First-principles data

* monoclinic aluminum niobate (P2/c, No. 13), (100) biaxial strain, ε = +1%: GGA-PBEsol mean atomic volume 10.1 Å³ per atom
* In3NAs2 (P3m1): revTPSS mean atomic volume 23.9 Å³ per atom
* rhombohedral ordered AlP₀.₂₅As₀.₇₅ (R3m, No. 160), (0001) biaxial strain, ε = -1%: GGA-PBEsol mean atomic volume 22.0 Å³ per atom
* ThCr2Si2-type GdIr₂Si₂, (001) biaxial strain, ε = +2%: r²SCAN mean atomic volume 17.0 Å³ per atom
* tetragonal Pt₃Zn (I4/mmm, No. 139): r²SCAN mean atomic volume 14.9 Å³ per atom [measured: Pt3Zn (Pm-3m): volume = 14.75 Å³/atom (diffraction)]
* hexagonal KAgTe (P6̄m2, No. 187): HSE mean atomic volume 33.1 Å³ per atom
* orthorhombic Ti₂NbN₃ (Immm, No. 71): optB88-vdW mean atomic volume 10.0 Å³ per atom
* NiAs-type aluminum phosphide, pressure: 4 GPa: HSE mean atomic volume 15.4 Å³ per atom
* orthorhombic CeIrGa₃ (Fmm2, No. 42): LDA mean atomic volume 18.3 Å³ per atom
* tetragonal Mg₂PAt (I4̄2d, No. 122): GGA-PBEsol mean atomic volume 31.1 Å³ per atom
* tetragonal BaAuZn₂Si (I4mm, No. 107): HSE mean atomic volume 21.8 Å³ per atom
* orthorhombic MoPt₃ (Pmmn, No. 59), (100) biaxial strain, ε = +1.6%: HSE mean atomic volume 15.3 Å³ per atom